Calculated properties

Within r2SCAN meta-GGA, MnSnN2 [I-42d, #122] is found to have a mean atomic volume of 14.0 A^3/atom.
Measurements on LiCl (Fm-3m) find a volume of 17.00 Å³/atom (diffraction). Within r2SCAN meta-GGA, LiCl [P63/mmc, #194] (non-spin-polarized) is found to have a mean atomic volume of 17.2 A^3/atom.
monoclinic FeNbO4 [P2/c, #13] was studied in r²SCAN+U, where its density equals 5.39 g/cm3 and its energy above the lowest-energy combination of other phases equals -18 meV per atom.
In the lab, HgCr2Se4 (Fd-3m) shows an ordered moment of 3 μB (for Cr, 2 K, saturation magnetization per Cr ion). In the lab, HgCr2Se4 (spinel, Fd-3m) shows a saturation moment per atom of 0.8 μB. Within r2SCAN meta-GGA, HgCr2Se4 [P63mc, #186] is found to have a maximum local magnetic moment of 3.03 μB, a μ0M of 0.45 T and an E(lowest non-FM order) − E(FM) of 3 meV per magnetic atom.
Within r2SCAN meta-GGA, CrH2IO6 [P1, #1] is found to have a mean atomic volume of 9.6 A^3/atom.
Within r2SCAN meta-GGA, FeGa3O6 [Cm, #8] is found to have a density of 5.61 g/cm3 and a cohesive energy of 4.92 eV atom⁻¹.
Cs3Al2S4Br [C2/m, #12] was studied in DFT (PBE), where its density equals 2.91 g/cm3, its energy above the lowest-energy combination of other phases equals 46 meV per atom and its cohesive energy equals 3.66 eV atom⁻¹.
Within harmonic phonons (PBEsol, with r²SCAN's Born charges), CaMg3Se4 [P3m1, #156] is found to have a lowest zone-centre optic phonon wavenumber calculated with PBEsol (negative when imaginary) of 19 1/cm, a PBEsol maximum zone-center phonon frequency without the nonanalytic term of 348 1/cm, a PBEsol-calculated frequency of the lowest-lying cell-doubling phonon (negative for an unstable mode) of 10 1/cm, a PBEsol frequency of the most unstable phonon mode (negative, or 0 if no mode is unstable) of 0 1/cm, an ω_max (PBEsol phonons) of 354 1/cm and a ⟨ωph⟩ from PBEsol of 173 1/cm.